{"formula": "Cs₂SiH₆", "sg": "Fm3̄m", "case": "neutral silicon vacancy, 36-atom supercell", "xc": "LDA", "calculated maximum gap around the Fermi energy [eV]": 1.548, "calculated E_gap (HOMO-LUMO) [eV]": 1.548}
{"formula": "bixbyite In₂O₃", "sg": "Ia3̄", "case": "calcium incorporated on the indium sublattice (site 1 of 2), on 1 of 16 sublattice sites", "xc": "HSE06", "calculated maximum gap around the Fermi energy [eV]": 2.651, "calculated E_gap (HOMO-LUMO) [eV]": 0.000, "observed": "undoped In2O3 (Ia-3): optical gap 3.7 eV"}
{"formula": "NaNb₃O₈", "sg": "Ibam", "xc": "r²SCAN", "calculated maximum gap around the Fermi energy [eV]": 2.766, "calculated E_gap (HOMO-LUMO) [eV]": 2.766}
{"formula": "Li₂MgBr₄", "sg": "Cmmm", "case": "iodine incorporated on the bromine sublattice (5-fold site), 6.25% I doping", "xc": "DD-r2SCANH", "calculated maximum gap around the Fermi energy [eV]": 6.998, "calculated E_gap (HOMO-LUMO) [eV]": 6.998}
{"formula": "GaAl₃PAs₃", "sg": "Amm2", "case": "cadmium incorporated on the aluminum sublattice (next to 4 As), on 1 of 18 sublattice sites", "xc": "PBEsol", "remark": "doubtful: it relaxed to a cell whose proportions differ from the given one's by over 8%", "calculated maximum gap around the Fermi energy [eV]": 0.961, "calculated E_gap (HOMO-LUMO) [eV]": 0.000}
{"formula": "Pb₄Cd₂SnTe₇", "sg": "Cm", "case": "antimony incorporated on the lead sublattice (site 2 of 4), on 1 of 12 sublattice sites", "xc": "HSE06", "calculated maximum gap around the Fermi energy [eV]": 0.380, "calculated E_gap (HOMO-LUMO) [eV]": 0.000}
{"formula": "Ga₃PAsSb", "sg": "P4̄m2", "case": "neutral antisite phosphorus on the arsenic sublattice, 24-atom supercell", "xc": "HSE06", "calculated maximum gap around the Fermi energy [eV]": 1.031, "calculated E_gap (HOMO-LUMO) [eV]": 1.031}
{"formula": "Ag2CO3", "sg": "P21/m", "xc": "r2SCAN0", "calculated maximum gap around the Fermi energy [eV]": 3.046, "calculated E_gap (HOMO-LUMO) [eV]": 3.046, "observed": "band gap 2.5 eV (monoclinic)"}
{"formula": "NaAgO", "sg": "Cmme", "xc": "B3LYP", "calculated maximum gap around the Fermi energy [eV]": 2.462, "calculated E_gap (HOMO-LUMO) [eV]": 2.462}
{"formula": "Cd₄SSe₃", "sg": "P3m1", "case": "neutral sulfur vacancy (site 1 of 2), 48-atom supercell", "xc": "HSE06", "calculated maximum gap around the Fermi energy [eV]": 1.547, "calculated E_gap (HOMO-LUMO) [eV]": 1.547}
{"formula": "Mg₃CdSe₄", "sg": "P4̄3m", "case": "antimony incorporated on the selenium sublattice, on 1 of 16 sublattice sites", "xc": "DD-r2SCANH", "remark": "doubtful", "calculated maximum gap around the Fermi energy [eV]": 1.579}
{"formula": "Na₂TaBiO₆", "sg": "R3", "xc": "HSE06", "calculated maximum gap around the Fermi energy [eV]": 2.731, "calculated E_gap (HOMO-LUMO) [eV]": 2.731}
{"formula": "Na₃LuCl₆", "sg": "R3", "case": "neutral sodium vacancy (site 2 of 3), 30-atom supercell", "xc": "B1WC", "calculated maximum gap around the Fermi energy [eV]": 6.036, "calculated E_gap (HOMO-LUMO) [eV]": 0.000, "net μ_spin per cell [Bohr magnetons]": 1, "maximum atom-resolved spin moment [Bohr magnetons]": 0.137}
{"formula": "H₂Cd₂O₃", "case": "neutral oxygen vacancy (6-fold site) in a sheet, 28-atom supercell", "xc": "HSE06", "calculated maximum gap around the Fermi energy [eV]": 1.023, "calculated E_gap (HOMO-LUMO) [eV]": 1.023}
{"formula": "zinc-blende HgS", "case": "lead incorporated on the mercury sublattice, 3.7% Pb doping", "xc": "M06-2X", "remark": "doubtful", "calculated maximum gap around the Fermi energy [eV]": 2.447, "calculated E_gap (HOMO-LUMO) [eV]": 2.447, "net μ_spin per cell [Bohr magnetons]": 0.017, "observed": "HgS (F-43m): optical gap 0.54 eV (film, absorption edge from transmission and reflection)"}
{"formula": "InGa₄P₄As", "sg": "Cm", "case": "tin incorporated on the gallium sublattice (site 3 of 4), on 1 of 12 sublattice sites", "xc": "PBEsol", "calculated maximum gap around the Fermi energy [eV]": 0.938, "calculated E_gap (HOMO-LUMO) [eV]": 0.000}